First-principles data

ordered In0.25Ga0.25Al0.5N (Amm2) by HSE06 => theoretical minimum direct band gap 2.908 eV
chalcopyrite CuInSe2 (I-42d) by HSE06 => theoretical minimum direct band gap 0.836 eV; vs experiment: band gap = 1.0 eV
Sc2YAl2N5 (R3m), +1.5% (0001) biaxial strain by HSE06 => theoretical minimum direct band gap 2.343 eV, energy difference ΔE with respect to the unstrained lattice 7.611 meV/atom, average in-plane normal stress (+ tensile, − compressive) 7.418 GPa
Ta2S5 (C2/m) by HISS+SOC => theoretical minimum direct band gap 0.918 eV
pseudobrookite-type MgTi2O5 by r2SCAN => theoretical minimum direct band gap 3.306 eV; vs experiment: band gap = 3.6 eV (298 K)
2H-CuAlO2 (P6_3/mmc), -2% (11-20) biaxial strain by GLLB-SC => theoretical minimum direct band gap 4.444 eV
AgFeO2 (I-42d) by HSE06 => theoretical minimum direct band gap 2.370 eV, maximum spin magnetic moment on a single atom 3.897 μB; vs experiment: AgFeO2 (3-layer polytype, R-3m): optical gap = 1.82 eV (powder, diffuse reflectance)
CsK2Br3 (P-3m1) by HSE06 => theoretical minimum direct band gap 5.456 eV, directional harmonic mean hole mass ⟨1/m_h*⟩⁻¹ 1.539 m_0
BaCuBSe3 (C2/m), at 4 GPa by HSE06 => theoretical minimum direct band gap 1.501 eV
SnCd2Hg2Se5 (I-4m2) by HSE06 => theoretical minimum direct band gap 0.706 eV
BaSr4N2O2 (C2/m) by HSE06 => theoretical minimum direct band gap 1.411 eV
Hf2N2S (P-3m1), +0.75% uniaxial strain parallel to [0001] by HSE06 => theoretical minimum direct band gap 2.821 eV
SrCdF4 (I41/a) by HSE06 => theoretical minimum direct band gap 6.545 eV, directional harmonic mean hole mass ⟨1/m_h*⟩⁻¹ 5.099 m_0, c11 99.34 GPa, c12 40.24 GPa, c13 17.24 GPa, c33 74.06 GPa
Cs2Y2MgZnSe6 (Amm2) by r²SCAN0 => theoretical minimum direct band gap 4.351 eV
CdIn4P4Se (R3m) by HSE06 => theoretical minimum direct band gap 1.215 eV
PtPbF6 (R-3) by HSE12s (remark: doubtful: it relaxed to a cell whose proportions differ from the given one's by over 8%) => theoretical minimum direct band gap 4.990 eV
KNa2P (Fm-3m) by PBEsol => theoretical minimum direct band gap 0.965 eV
PtS2 (R-3m) by LDA (VWN) => theoretical minimum direct band gap 0.798 eV
MgZnIn4O8 (F-43m), -0.75% uniaxial strain along [111] by PBEsol => theoretical minimum direct band gap 1.585 eV
CaAg2Se2 (P-3m1) by HSEsol => theoretical minimum direct band gap 1.441 eV, directional harmonic mean hole mass ⟨1/m_h*⟩⁻¹ 0.311 m_0
ordered PbS0.5Se0.25Te0.25 (I-42m) by AM05 => theoretical minimum direct band gap 0.635 eV
KYS2 (P-3m1) by revPBE0 => theoretical minimum direct band gap 4.918 eV, median optical transition energy E_med 8.254 eV
ordered BaCaSi0.5Ge0.5Se4 (Pm) by HSE06 => theoretical minimum direct band gap 2.714 eV
Na2CaZnF6 (Fm-3m) by HSE06 => theoretical minimum direct band gap 6.907 eV